According to DFT (r2SCAN), Cs2Mn2O5Rb2 [C2/c] has a total magnetic moment per atom of 0.7 μB per atom.
According to DFT (r2SCAN), Mn3CrSiO7 [P63] has a total magnetic moment per atom of 1.4 μB per atom.
At the PBE+U level, F10Gd3Rb [Fm-3m] shows a total magnetic moment per atom of 1.5 μB per atom.
At the DFT (PBEsol) level, MnMo [Cmmm] shows a total magnetic moment per atom of 0.7 μB per atom.
At the DFT (PBE) level, ilmenite (FeO3Ti) (-2.4% biaxial strain parallel to (0001)) shows a total magnetic moment per atom of 0.8 μB per atom.
According to SCAN, CoF4Na [Cmmm] (-1.5% biaxial strain parallel to (001)) has a total magnetic moment per atom of 0.7 μB per atom.
According to DFT (PBEsol), a sheet of TiVS2Se2 (remark: doubtful) has a total magnetic moment per atom of 0.0 μB per atom.
At the DFT (PBE) level, Ca3NiP4Pd6 [C2/m] shows a total magnetic moment per atom of 0.0 μB per atom.
According to PBE+U, CuO6Pb2Te [I4/m] has a total magnetic moment per atom of 0.1 μB per atom.
According to DFT (PBE), FeNiPdPt [Pmmm] (biaxially strained by -4.5% in the (010) plane, cell otherwise fixed) has a total magnetic moment per atom of 1.1 μB per atom.
According to DFT (PBE), NaCl-type CeTe has a total magnetic moment per atom of 0.5 μB per atom.
According to DFT (PBEsol), Sr2ScReO6 [Fm-3m] (+2.25% biaxial strain in the (001) plane, other dimensions held) (remark: doubtful) has a total magnetic moment per atom of 0.1 μB per atom.
According to DFT (r2SCAN), S2Se2TaV [P3m1] (under 1.5 GPa) has a total magnetic moment per atom of 0.2 μB per atom.
According to DFT (PBEsol), beta-CrO4P (-3% biaxial strain parallel to (001)) (remark: not the ground state) has a total magnetic moment per atom of 0.5 μB per atom.
According to PBE+U, MnO9Os2Sr3 [Cmcm] has a total magnetic moment per atom of 0.0 μB per atom.
According to r2SCAN+rVV10, FeMnTe2 [P-3m1] has a total magnetic moment per atom of 1.3 μB per atom.
At the revPBE level, calcite-type BO3V [R-3c] (+0.5% biaxial strain parallel to (0001)) shows a total magnetic moment per atom of 0.4 μB per atom. Experimentally, unstrained BO3V (R-3c) has a saturation moment per atom of 0.362 μB (single crystal, static magnetisation).
According to WC, L12 Fe3Ga (uniaxial [001] strain of -2.4%) has a total magnetic moment per atom of 1.8 μB per atom.
According to WC, Ce2GdO3 [P-3m1] has a total magnetic moment per atom of 1.1 μB per atom.
At the LAK level, FeTe [P6_3/mmc] shows a total magnetic moment per atom of 1.6 μB per atom.
According to DFT (r2SCAN), Cr4FeMgO8 [Imm2] (+1.5% [100] uniaxial strain, lateral dimensions fixed) has a total magnetic moment per atom of 0.3 μB per atom.
At the DFT (PBEsol) level, Ni5Au3 [I4/mmm] (-3% biaxial strain in the (110) plane) shows a total magnetic moment per atom of 0.3 μB per atom.
According to PBE+U, Ni2O7Sb3 [Cmc2_1] has a total magnetic moment per atom of 0.0 μB per atom.
At the PBE0 level, BaMnSb2 [I4/mmm] shows a total magnetic moment per atom of 0.0 μB per atom.